When monoclinic gallia is calculated with MACE-MPA-0 (machine-learned potential), the mean atomic volume is 11 Å3/atom. In experiments on it, the volume is 10.44 Å³/atom (273 K, diffraction).
We ran r²SCAN on CuAl5 (space group P4/mmm) and found that its mean atomic volume is 15 Å3/atom.
We ran HSE06 on Cu2In (space group P4/nmm) and found that its mean atomic volume is 16 Å3/atom.
We ran SevenNet-l3i5 (machine-learned potential) on Mo2Ge (space group P-3m1) and found that its mean atomic volume is 16 Å3/atom.
When CaGe (space group Cmcm) (ε_biax = +3% in the (001) plane) is calculated with r²SCAN, the mean atomic volume is 26 Å3/atom.
We ran PET-MAD-S 1.6 (machine-learned potential) on Cd4Zn3S5Te2 (space group R3m) and found that its mean atomic volume is 25 Å3/atom.
We ran PET-MAD-S 1.6 (machine-learned potential) on orthorhombic lanthanum orthotantalate (ε_biax = -3% in the (100) plane) and found that its mean atomic volume is 13 Å3/atom. When unstrained LaTaO4 (Cmc21) is measured, the volume is 13.70 Å³/atom (diffraction).
When copper silver sulfide (space group P6_3/mmc) is calculated with HSE03, the mean atomic volume is 17 Å3/atom. In experiments on AgCuS (Pmc21), the volume is 17.63 Å³/atom (120 K, diffraction).
We ran PET-OMat-S (machine-learned potential) on Hg2ZnSeTe2 (space group Imm2) (under an applied pressure of 4.5 GPa) and found that its mean atomic volume is 29 Å3/atom.
We ran r²SCAN on CsTiO6I (space group P312) (ε_biax = -1% in the (0001) plane) and found that its mean atomic volume is 17 Å3/atom.
When Hg3Zn2Te5 (space group I-4m2) (-2.4% uniaxial strain parallel to [001]) is calculated with r2SCAN+D3(BJ), the mean atomic volume is 32 Å3/atom.
When Mg2In (space group P-62m) is calculated with r²SCAN, the mean atomic volume is 23 Å3/atom.
We ran LDA on BaAgSi3 (space group I4mm) and found that its mean atomic volume is 20 Å3/atom.
When YPSe4 (space group P-1) (under an applied pressure of 1.5 GPa) is calculated with r2SCAN+D3(BJ), the mean atomic volume is 25 Å3/atom.
We ran LDA on Sc2InAlN4 (space group R-3m) (+2% uniaxial strain along [0001]) and found that its mean atomic volume is 11 Å3/atom.
We ran PET-OMAD-S (machine-learned potential) on CuAgBi (space group P63mc) (remark: doubtful: it relaxed to a cell whose proportions differ from the given one's by over 8%) and found that its mean atomic volume is 20 Å3/atom.